B2 AuZn in Pm-3m; RPBE; density of states within about 0.2 eV of the Fermi level: 0.246 states/eV per atom; shear modulus (Hill average): 17.67 GPa; Young's modulus (Hill average): 50.13 GPa; elastic constant C11: 107.7 GPa; elastic constant C12: 99.25 GPa; elastic constant C44: 40.81 GPa [observed: C11 141.8 GPa (single crystal, ultrasonic pulse echo), C12 133.9 GPa (single crystal, experiment), C44 66.6 GPa (single crystal, 0 K, resonant ultrasound spectroscopy)]
trigonal MgZnTe2 in P3m1; TPSS; volume: 31.7 Å³/atom
tetragonal SrSnZr2O6 in P4/mmm; LAK (remark: doubtful: it includes the strain energy of another functional's geometry); formation energy: -3.07 eV/atom
CuGaAsCl in I212121, at 2 GPa; PBE+D3(BJ); electron effective mass: 0.09 m_e
orthorhombic Ca2LaTaO6 in Pmm2; PBE (remark: doubtful: it includes the strain energy of another functional's geometry); formation energy: -2.95 eV/atom
monoclinic Sc2Al3BN6 in Cm; PBEsol; mean distance from the Sc site to its 4 nearest neighbours: 2.068 Å
MnTiO3-I; PBE; magnetic moment: 1.00 μB/atom
tetragonal LiBiGe2O6 in P4/mmm, under 3 GPa pressure; HSE06+D3(BJ); computed band gap: 2.42 eV
monoclinic HfZr5N6 in P2/m; PBE; density of states within about 0.4 eV of the Fermi level: 0.317 states/eV per atom
Na2Li2SSe in R3m; SevenNet-0 (machine-learned potential); bulk modulus: 28 GPa
tetragonal Mn3IrP in P-4m2; r2SCAN; computed band gap: 0.00 eV
tetragonal TaNbAl6 in P4/mmm, (001) biaxial strain, ε = -0.5%; PBEsol; lattice constant a: 3.807 Å; lattice constant c: 8.552 Å; density: 5.838 g/cm³; mean distance to the nearest neighbour: 2.692 Å; shortest distance from Al to its first shell of neighbours: 2.692 Å; longest distance from Al to its first shell of neighbours: 2.866 Å
trigonal Zn6SeTe5 in P3m1, uniaxial [1-100] strain of -2%; vdW-DF-cx; computed band gap: 0.88 eV
SnTe, isolated sheet; HSE06@PBE; ionization potential: 3.87 eV
CoCuGe2 in Pmn21, +0.5% biaxial strain in the (100) plane; PBEsol; lattice constant a: 3.454 Å; lattice constant b: 5.363 Å; lattice constant c: 5.837 Å; density: 8.224 g/cm³; mean distance to the nearest neighbour: 2.346 Å; shortest distance from Ge to its first shell of neighbours: 2.328 Å
cubic SrTiO3 in Pm-3m, -1.5% axial strain along [001] at fixed cross-section; rigid-ion Morse (force field); energy relative to the unstrained cell: 2.276 meV/atom; uniaxial stress, positive in tension: -4.133 GPa